1. NaCl, same cell size and shape as NaBr: GW (G₀W₀@PBE) calculated direct band gap 7.609 eV; vs measured: unstrained NaCl (Fm-3m): band gap 8.5 eV
2. Pb3SeTe2 (P-6m2), on the lattice of Ca3SeTe2: PET-OMat-S (machine-learned potential) bulk modulus K 56 GPa
3. LiCuF2 (#123): PBE E_form -1.80 eV per atom
4. hcp Ni (#194): PBE (remark: doubtful) average Fermi velocity 1.905 10⁵ m/s
5. PtCu3 (#10): optB88-vdW (remark: doubtful: it includes the strain energy of another functional's geometry) E_form -0.06 eV per atom; vs measured: PtCu3 (Pm-3m): formation enthalpy -43.2 kJ/mol, or -0.112 eV per atom
6. ordered In0.5Ga0.5P (#156): PBE (remark: without LO-TO splitting) top zone-centre optical mode 338 cm⁻¹; vs measured: In0.5Ga0.5P (alloy, F-43m): highest zone-centre phonon 372 cm⁻¹ (infrared transmission)
7. ordered PtGe0.5Si0.5 (#11): PBEsol d_min(Pt–first shell) 2.403 Å, longest Pt–neighbour distance in the first coordination sphere 3.074 Å
8. AsAl2BN4 (#6), +1.5% biaxial strain parallel to (001): PBE hole eff. mass (directional harmonic avg.) 1.289 m_e, strain energy per atom 5.546 meV per atom, average of the two in-plane principal stresses (tension taken as positive) 6.051 GPa
9. MgGeNP (#156), uniaxial [11-20] strain of +2%: PBE+SOC hole eff. mass (directional harmonic avg.) 0.328 m_e
10. MgScLuGe2 (#65): SevenNet-l3i5 (machine-learned potential) average volume per atom 20.5 A^3/atom
11. NiAg3In8 (C2): PBEsol unit cell dimension a 8.724 Å, b lattice parameter 6.743 Å, unit-cell edge length c 8.671 Å, mass per unit volume 8.669 g cm⁻³, average nearest-neighbor distance ⟨dNN⟩ 2.781 Å, lattice angle β of the conventional cell 102.3 degrees
12. MnCl2, sheet: HSE06 calculated band gap 4.65 eV